trigonal CdHg5SSe5 in P3m1 by DFT (r2SCAN) → bulk modulus 51 GPa
cubic CsLaTa2O6 in Fm-3m by DFT-PBEsol → volume 13.4 Å³/atom
Sc5Ag4Al in P4/mmm by r2SCAN+SOC → energy of formation -0.33 eV/atom
rhombohedral ordered ZnSn0.5Si0.5O3 in R3 by HISS → computed smallest direct gap 5.481 eV, hole mass (harmonic mean over directions) 2.619 m_e, shear modulus (Hill average) 121.4 GPa, Young's modulus (Hill average) 314.1 GPa, elastic constant C11 467.4 GPa, elastic constant C12 195.7 GPa
tetragonal LiAlSe2 in I-42d by SCAN → hole mass (harmonic mean over directions) 0.597 m_e
thiourea (CH4N2S) in Pnma, at 4 GPa by rVV10 → volume 8.8 Å³/atom; vs experiment: CH4N2S (Pnma) at ambient pressure: volume 11.27 Å³/atom (diffraction)
tetragonal HfV2In in P4/mmm, constrained to the HfZr2In lattice by AM05 → density of states within about 0.2 eV of the Fermi level 1.533 states/eV per atom, spin polarisation near the Fermi level -3.46 %, largest spin moment on one atom 1.532 μB
rhombohedral Y2SSe2 in R3m, constrained to the Bi2SSe2 lattice by rev-vdW-DF2 → computed smallest direct gap 2.464 eV
tetragonal Pt2AuAl in P4/mmm by MACE-MPA-0 (machine-learned potential) → bulk modulus 177 GPa
CIF3 in Cmc21 by DFT (LDA) (remark: doubtful: it includes the strain energy of another functional's geometry) → energy of formation -1.45 eV/atom
MoF6 in Im-3m, at 6 GPa by HSE06+D3 (remark: doubtful) → mean electron mass 4.46 m_e
tetragonal HfZr2Ag in P4/mmm, ε_biax = +2% in the (110) plane by OFR2 → density of states within about 0.2 eV of the Fermi level 0.817 states/eV per atom, mean Fermi velocity 2.606 10⁵ m/s, energy relative to the unstrained cell 6.358 meV/atom, mean in-plane stress, positive in tension 2.514 GPa
FrCsMnF5 in Pmmm by DFT-PBEsol → shear modulus (Hill average) 12.04 GPa, Young's modulus (Hill average) 30.66 GPa, highest zone-centre vibration of the computed cell 546.4 cm⁻¹, largest spin moment on one atom 3.284 μB, Poisson's ratio (Hill average) 0.273, longitudinal speed of sound in a polycrystal 2.826 km/s
TiPt2Al in Fm-3m by hybrid DFT (HSE06) → energy of formation -1.08 eV/atom
PdSi2 in Pnnm by DFT-PBEsol → bulk modulus 146 GPa
GaAsO4 in C2/m by hybrid DFT (HSE06) → computed smallest direct gap 3.554 eV
Mn4PtPd2Ni3 in P4mm by DFT (r2SCAN) → density of states within about 0.2 eV of the Fermi level 0.454 states/eV per atom, spin polarisation near the Fermi level -31.48 %, shear modulus (Hill average) 66.04 GPa, Young's modulus (Hill average) 174.3 GPa, elastic constant C11 231.1 GPa, elastic constant C12 97.91 GPa
K4Cu2PSb in Amm2 by GW (G0W0@r2SCAN) → computed band gap 1.92 eV
monoclinic Pb2Ge3O8 in C2/m by DFT (r2SCAN) → volume 13.7 Å³/atom
orthorhombic Pb2HfS4 in Pbam by DFT-PBEsol → energy of formation -0.98 eV/atom
PbZn4Te5 in I4/mmm by SCAN → energy of formation -0.12 eV/atom
LaHgSbS in R-3m, -2.4% biaxial strain in the (0001) plane by hybrid DFT (HSE06) → computed smallest direct gap 0.239 eV
rhombohedral RaSnCl6 in R-3 by MS1 → hole mass (harmonic mean over directions) 3.030 m_e
orthorhombic PbCdSe2 in Pmmn by r2SCAN+rVV10 → shear modulus (Hill average) 13.22 GPa, Young's modulus (Hill average) 34.14 GPa, Poisson's ratio (Hill average) 0.291
orthorhombic Pt2Ni2AgRu3 in Amm2 by hybrid DFT (HSE06) (remark: doubtful: the average over energy may be far from the value at the Fermi level itself, and can even change the other way) → density of states within about 0.4 eV of the Fermi level 0.920 states/eV per atom
trigonal CsTlZn2P2 in P-3m1 by DFT-PBEsol (remark: doubtful: the gap is so narrow that the bands may be inverted) → hole mass (harmonic mean over directions) 0.437 m_e
orthorhombic BaSrCdLaTe4 in Imma, Imma configuration, 50% heteroatomic pairs by SG4 (remark: doubtful: the average over energy may be far from the value at the Fermi level itself, and can even change the other way) → density of states within about 0.4 eV of the Fermi level 0.472 states/eV per atom
tetragonal Ba2CoOsO6 in I4/mmm by PBEsol+SOC (remark: not the ground state) → net moment 0.37 μB/atom
rhombohedral NaRb2Ag3BiSb in R3m by DFT-PBEsol → energy of formation -0.18 eV/atom
orthorhombic Pd4InSn2Sb in Pmm2 by PET-OMat-S (machine-learned potential) → bulk modulus 93 GPa
tetragonal LaMnSiN in P4/nmm, FM by hybrid DFT (HSE06) → computed band gap 0.00 eV
K2NiF4-type La2NiO4, ε_biax = +1% in the (001) plane by DFT (r2SCAN) → volume 13.6 Å³/atom; vs experiment: unstrained La2NiO4 (I4/mmm): volume 13.52 Å³/atom (diffraction)